orthorhombic Mn₅Fe (011) surface (space group Cmmm); DFT (r2SCAN); surface energy σ 2.10 J/m2
Ca16Mg7CuBi16 (space group P1); r2SCAN+rVV10; V/N 30.4 Å^3/atom
tetragonal Mn₅Si₂ (space group P4₁2₁2); DFT (r2SCAN); theoretical density 6.14 g/cm³; formation energy ΔEcp relative to the most competing phases 74 meV atom⁻¹; E_coh per atom 3.88 eV atom⁻¹; DOS at the Fermi level 0.62 per eV per atom [experiment: density = 6.353 g/cm³ (low-temperature, Mn5Si2 type)]
HfTi2N4 (space group Cmcm), interstitial Si; DFT (r2SCAN); Si binding energy (one added atom) 2.24 eV; V(host + one Si atom) − V(host) 11.5 Å^3; change in total magnetization of the cell upon insertion of one Si atom 0.00 Bohr magnetons
tetragonal Zr₅RuSb₂ (110) surface (space group I4/mcm); DFT-PBEsol; surface energy σ 1.29 J/m2
monoclinic GeSiS₃ (space group P2₁/c); hybrid DFT (HSE06); theoretical bandgap 3.08 eV
BaAg5 (space group P6/mmm); DFT (r2SCAN); E_form -0.16 eV atom⁻¹
tetragonal Sc₄O₅ (space group I4/m); r2SCAN+rVV10; crystal elongation from the Wulff construction 1; flatness of the equilibrium crystal habit 1.02; Wulff area fraction of the main facet family 43 %; average surface energy of the equilibrium crystal shape 1.406 J/m2; formation energy of a 5 nm nanoparticle -3.410 eV atom⁻¹; equilibrium morphology sphericity 0.90
cubic Pb₈ZrTi₇O₂₄ (space group Pm-3m); hybrid DFT (HSE06); theoretical bandgap 2.80 eV
trigonal CsRb₂Sb₂Cl₉ (space group P-3m1); hybrid DFT (HSE06); theoretical smallest valence-to-conduction band separation at the same k-point 2.93 eV
tetragonal InSn₂Br₅ (space group I4/mcm), neutral V_In defect, In-rich chemical potentials; DFT (r2SCAN); formation energy E_f 1.99 eV
rhombohedral Ba₄O₃ (space group R-3m), neutral V_O defect; r2SCAN+rVV10; vacancy-induced change in total magnetic moment 0.00 Bohr magnetons
orthorhombic Ba₂ZrO₄ (space group Pbam); DFT (r2SCAN); V/N 17.0 Å^3/atom [experiment: Ba2ZrO4 (I4/mmm): volume = 17.16 Å³/atom (diffraction)]
rhombohedral YNiAl₄Ge₂ (space group R-3m); DFT (r2SCAN); bulk modulus B0 95 GPa
monoclinic Zn(C₂H₇ON₄)(PO₄) (space group P2₁/c); r2SCAN+rVV10; theoretical density 2.51 g/cm³; formation energy ΔEcp relative to the most competing phases 14 meV atom⁻¹; E_coh per atom 4.52 eV atom⁻¹
rhombohedral CoAl₃O₆ (space group R3); hybrid DFT (HSE06); E_form -2.68 eV atom⁻¹